Simulation summary

LDA predicts that the (110) facet of tetragonal LiTiO<sub>2</sub> (No. 123) (thickness t = 10.5 Å) (remark: doubtful: it includes the strain energy of another functional's geometry) has an E<sub>surf</sub> of 1.13 J/m². GGA-PBEsol gives tetragonal SnSi<sub>11</sub> (No. 115) a computed E<sub>LUMO</sub> − E<sub>HOMO</sub> of 0.172 eV. r2SCAN0 gives rhombohedral ordered In<sub>0.4</sub>Ga<sub>0.2</sub>Al<sub>0.4</sub>P (No. 160) a computed minimum direct energy gap of 2.883 eV. GGA-PBEsol predicts that chalcopyrite copper aluminum selenide has a lattice parameter a of 5.562 angstrom, a lattice parameter c of 11.04 angstrom, a density of 4.835 g cm⁻³, a mean nearest-neighbor separation of 2.398 angstrom and a shortest interatomic contact of 2.394 angstrom. Measurements on it find a = 5.6, c = 10.9 Å (experimental value quoted from Hahn et al.) and a density of 4.7 g/cm³ (chalcopyrite). GGA-PBEsol predicts that the neutral Cu interstitial (Cu<sub>i</sub>) in cubic CsRbPdCl<sub>6</sub> (No. 216) (36-atom supercell, referenced to the pure elements) has an E<sub>form</sub> of -0.32 eV. GGA-PBE gives a neutral As interstitial (As<sub>i</sub>) in trigonal ordered Ga<sub>1.5</sub>Al<sub>0.5</sub>NAs (No. 156) (32 atoms/cell) a density of states N(E) averaged over approximately E<sub>F</sub> ± 0.4 eV of 0.177 states/eV per atom. GGA-PBEsol predicts that a nanosheet of GeSb<sub>2</sub>SeTe<sub>3</sub> (remark: doubtful) has an electron affinity of 4.78 eV. PBEsol+U predicts that tetragonal V<sub>2</sub>ON (No. 123) has a density of states N(E) averaged over approximately E<sub>F</sub> ± 0.4 eV of 0.925 states/eV per atom and an energy of mixing ΔE<sub>mix</sub> (reference states: VO and VN, both in space group Fm-3m) of -8.962 meV atom⁻¹. GGA-PBE gives the (110) surface of BeTe (F-43m) (9.9 Å film) an electron affinity of 3.72 eV. PBE+D3(BJ) predicts that the (10-10) facet of trigonal Al<sub>2</sub>InN<sub>3</sub> (No. 164) (thickness t = 10.5 Å) has an E<sub>vac</sub> − E<sub>F</sub> of 4.50 eV. LDA gives tetragonal ordered NaAgSe<sub>0.5</sub>Te<sub>0.5</sub> (No. 99) a lattice parameter a of 4.278 angstrom, a lattice parameter c of 7.196 angstrom, a density of 5.905 g cm⁻³, a mean nearest-neighbor separation of 2.841 angstrom and an average distance from Te to its 9 nearest neighbors of 2.980 angstrom. GGA-PBEsol predicts that the (010) surface of marcasite-type RuSb2 (Pnnm) (6.7 Å film) has an E<sub>vac</sub> − E<sub>F</sub> of 4.70 eV. GGA-PBE predicts that tetragonal ordered Cs<sub>0.5</sub>K<sub>0.5</sub>HF<sub>2</sub> (No. 97) has a m<sub>e</sub>* of 0.52 m_e. MACE-MPA-0 (machine-learned potential) gives a neutral O vacancy (V<sub>O</sub>) in hexagonal scandium oxysulphide (No. 194) (30-atom supercell, referenced to the pure elements) an E<sub>form</sub> of 5.80 eV. PET-OMat-S (machine-learned potential) predicts that the (100) facet of orthorhombic ordered NiGe<sub>0.5</sub>Si<sub>0.5</sub> (No. 31) (thickness t = 10.2 Å) has an E<sub>surf</sub> of 1.52 J/m². SevenNet-0 (machine-learned potential) gives AgAs₂CuMg₂ (P4̄m2) a V/N of 18.1 Å^3/atom. GFN1-xTB (tight binding) gives monoclinic GeSi<sub>2</sub>N<sub>4</sub> (No. 11) a computed maximum gap around the Fermi energy of 3.692 eV and a computed E<sub>LUMO</sub> − E<sub>HOMO</sub> of 3.692 eV. GGA-PBEsol gives the (110) facet of tetragonal ordered Zr<sub>0.5</sub>Ti<sub>0.5</sub>N (No. 123) (thickness t = 6.7 Å) (remark: doubtful: it includes the strain energy of another functional's geometry) an E<sub>surf</sub> of 1.48 J/m². AM05 gives the (10-10) surface of Ti2CN (P-3m1) (5.2 Å film) a density of states N(E) averaged over approximately E<sub>F</sub> ± 0.2 eV of 0.672 states/eV per atom. optB88-vdW predicts that zinc-blende aluminium arsenide (No. 216) has a computed maximum gap around the Fermi energy of 1.663 eV and a computed E<sub>LUMO</sub> − E<sub>HOMO</sub> of 1.663 eV. Experimentally, AlAs (F-43m) has a band gap of 2.16 eV (298 K). GGA-PBE predicts that triclinic ordered Mg<sub>0.5</sub>Cd<sub>0.25</sub>Zn<sub>0.25</sub>O (No. 1) has a lattice parameter a of 3.371 angstrom, a b of 6.296 angstrom and a lattice parameter c of 10.56 angstrom. HSE gives the (010) facet of orthorhombic Sc<sub>4</sub>AlInN<sub>6</sub> (No. 65) (thickness t = 20.2 Å) a computed minimum direct energy gap of 1.507 eV. LDA gives tetragonal magnesium monoxide (No. 136) a lattice parameter a of 5.444 angstrom and a lattice parameter c of 3.245 angstrom. GGA-PBEsol predicts that the (11-20) facet of trigonal Al<sub>2</sub>NP (No. 156) (thickness t = 8.7 Å) (remark: doubtful: it includes the strain energy of another functional's geometry) has an E<sub>surf</sub> of 0.41 J/m².